At the DFT-PBE level, the (001) surface of CoPdGeSi (P21) (9.4 Å film) (remark: doubtful: it includes the strain energy of another functional's geometry) shows a surface energy of 0.74 J/m². According to DFT-PBEsol, a Va_Sr⁰ center in ordered SrHf₀.₅Ti₀.₅O₃ (#87) (30-atom cell) (remark: doubtful: the moment doesn't fit the electron count, so bands are partly filled on this k-mesh) has a net spin moment of the cell of 0.788 μB and a largest spin moment on one atom of 0.062 μB. At the DFT-PBEsol level, LiMg₇ (#229) shows an energy of formation of 0.00 eV per atom. According to DFT-PBEsol, TaNbWP₃ (#156) has a density of states within about 0.4 eV of the Fermi level of 0.341 states/eV per atom. At the HSE06@PBE level, the ordered Ga₀.₇₅Al₀.₂₅As(0 1 0) surface (#8) (10.2 Å film) shows an ionization potential of 5.40 eV. According to DFT-PBE, the (11-20) surface of NbMoN2 (P63/mmc) (5.8 Å film) has a work function of 3.84 eV. At the DFT-PBEsol level, ZrTiN (#65) shows a bulk modulus of 201 GPa. According to DFT-PBEsol, the Ti₂ZnSi(1 1 0) surface (#47) (6.8 Å film) has a surface energy of 2.09 J/m². At the DFT-PBE level, C (Fd-3m) shows a shear modulus (Hill average) of 523.0 GPa, a Young's modulus (Hill average) of 1118 GPa, an elastic constant C11 of 1055 GPa, an elastic constant C12 of 120.8 GPa, an elastic constant C44 of 564.1 GPa and a Poisson's ratio (Hill average) of 0.069. Experimentally, it has a shear modulus of 536 GPa (diamond, isotropic-solid value), a Young's modulus of 1143 GPa (diamond, polycrystal, 300 K, CVD diamond), a C11 of 1040 GPa (diamond), a C12 of 125 GPa (cubic, single crystal), a C44 of 578 GPa (single crystal, 300 K) and a Poisson's ratio of 0.07 (diamond, CVD). At the DFT-r2SCAN level, a Va_Zn⁰ center (site 3 of 4) in MgCdZn₄O₆ (#8) (36-atom cell) shows a net spin moment of the cell of 1.994 μB and a largest spin moment on one atom of 0.330 μB. According to DFT (LDA), a Cd_Ca center in cubic perovskite caesium calcium chloride (#221) (1 in 7) has a substitution energy of 4.21 eV. According to DFT (LDA), a 2D sheet of TiPd₂Te₄Se₂ (#156) (2 layers) has a density of states within about 0.2 eV of the Fermi level of 0.547 states/eV per atom. At the DFT-PBE level, an Al_Ge center (next to 3 Ge and 1 Si) in Ge₃Si₂C (#156) (1 in 12) shows a density of states within about 0.4 eV of the Fermi level of 0.124 states/eV per atom. At the DFT-HSE06 level, a (10-10)-oriented film of cadmium(II) selenide (about 15 Å thick, with S for the outermost Se) shows an ionization potential of 6.37 eV. According to DFT-r2SCAN, the TaNbC(11-20) surface (#156) (7.8 Å film) has a density of states within about 0.2 eV of the Fermi level of 0.554 states/eV per atom. At the DFT-r2SCAN level, ordered SrHf₀.₅Zr₀.₅O₃ (#87) shows a hole mass (harmonic mean over directions) of 2.314 m_e.